First-principles data

CdB2O4 (space group Cccm) by HSE06 => lowest photon energy hν with α ≥ 10 μm⁻¹ 6.387 eV, power reflection coefficient at 589 nm 7.009 %, refractive index at 589 nm 1.720, extinction coefficient κ (λ = 589 nm) 0.000, refractive index at 193 nm 1.917, extinction coefficient κ (λ = 193 nm) 0.155
C₆H₂I₂N₂O (space group P2₁2₁2₁, #19) by TASK => calculated energy band gap 2.07 eV
Ni₆VNb (space group P6̄m2, #187) by RPA@r2SCAN (remark: doubtful: it includes the strain energy of another functional's geometry) => formation energy from the elements -0.21 eV atom⁻¹
VNbCN (space group C2/m), at 9 GPa by LDA => calculated energy band gap 0.00 eV
RuO₄ (space group C2/c, #15) by rev-vdW-DF2 => median optical transition energy 4.306 eV
GaInO₃ (space group Cmc2₁, #36) by rev-vdW-DF2 => atomic volume 12.7 A^3/atom; vs experimental value: GaInO3 (P63/mmc): volume 11.42 Å³/atom (diffraction)
Tl2WF6 (space group P-3m1) by r2SCAN => calculated energy band gap 0.00 eV
Sn2Se3Te (space group P-6m2) by rev-vdW-DF2 => atomic volume 26.5 A^3/atom
MgPb₃S₄ (space group P4/mmm, #123) by MS-B86bl => atomic volume 25.2 A^3/atom
NiMnPd₆S₈ (space group P2/m, #10), +0.5% uniaxial strain parallel to [100] by PBEsol => mean density of states in a window of roughly ±0.4 eV centred on EF 0.296 states/eV per atom, spin polarisation of the electronic states near the Fermi level -33.05 %, maximum atom-resolved spin moment 3.526 μB, energy difference ΔE with respect to the unstrained lattice 0.101 meV per atom, stress along the uniaxial loading direction (positive for tension) 0.414 GPa
EuLi₂GeS₄ (space group I4̄2m, #121), biaxially strained by +0.75% in the (100) plane by HSE06 => calculated energy band gap 1.68 eV; vs experimental value: unstrained EuLi2GeS4 (tetragonal, I-42m): band gap 2.54 eV
CoSc₄ (space group I4/m, #87) by PBEsol+DMFT => largest local d moment surviving at long times in the paramagnet 0.270 μB, max. instantaneous d moment 1.433 μB, mass enhancement m*/m 1.105
InAl5As3P3 (space group P3m1), -0.75% uniaxial strain along [11-20] by HSE06 (remark: doubtful) => electron effective mass 0.32 mₑ
Sc₆TeO₁₂ (space group R3̄, #148) by SOGGA11 (remark: doubtful) => hole effective mass (harmonic mean over directions) 6.608 mₑ
PuGe (space group Pnma, #62) by PBEsol => formation energy from the elements -0.61 eV atom⁻¹
Ir₃Ce (space group R3̄m, #166), under uniaxial strain of +1.6% in the [112̄0] direction, other dimensions fixed by PBEsol => mean density of states in a window of roughly ±0.4 eV centred on EF 1.574 states/eV per atom, energy difference ΔE with respect to the unstrained lattice 4.776 meV per atom, stress along the uniaxial loading direction (positive for tension) 5.516 GPa